With r2SCAN meta-GGA, we obtain for Co21Ga2B6 (Fm-3m) (at 4 GPa) a volume of 9.5 Å³ per atom.
With DFT (PBEsol), we obtain for ZrNiPdSi2 (I-4m2) a density of states within about 0.2 eV of the Fermi level of 0.611 states/eV per atom, a shear modulus (Hill average) of 73.34 GPa, a Young's modulus (Hill average) of 193.7 GPa, an elastic constant C11 of 241.6 GPa, an elastic constant C12 of 128.7 GPa and an elastic constant C13 of 150.0 GPa.
With DFT (PBEsol), we obtain for In8Ga2AsPSb8 (C222) a volume of 31.7 Å³ per atom.
Calculations on Pb2ZnS3 (Immm) with r2SCAN meta-GGA yield an energy of formation of -0.60 eV per atom.
With GW (G0W0 from r2SCAN), we obtain for CdPbO3 (R-3) (on the lattice of CdSnO3) a computed band gap of 1.14 eV.
Calculations on FrLi3S2 (P-3m1) with r2SCAN meta-GGA yield an energy of formation of -1.16 eV per atom.
Calculations on CoAuCu3In (P3m1) (same cell size and shape as PdAuCu3In) with HSEsol yield a net moment of 0.32 μB per atom.
Calculations on Sc4TiMnCu6 (P-3m1) with PET-OMat-S (machine-learned potential) yield a lowest optical phonon at the zone centre (negative if imaginary) of 89.95 cm⁻¹.
With r2SCAN meta-GGA, we obtain for Cu2GeSe3 (Cc) a volume of 21.6 Å³ per atom. As measured, Cu2GeSe3 (Cc) has a volume of 21.48 Å³/atom (293 K, diffraction).
Calculations on YGeNO2 (I2_12_12_1) (same cell size and shape as YTiNO2) with r2SCAN meta-GGA yield a mean electron mass of 0.38 electron masses.
With mBJ, we obtain for C2H6Zn (P21/c) (at 2 GPa) a computed smallest direct gap of 5.476 eV.
Calculations on LuZrNO2 (Imma) with r2SCAN meta-GGA yield a computed band gap of 0.97 eV.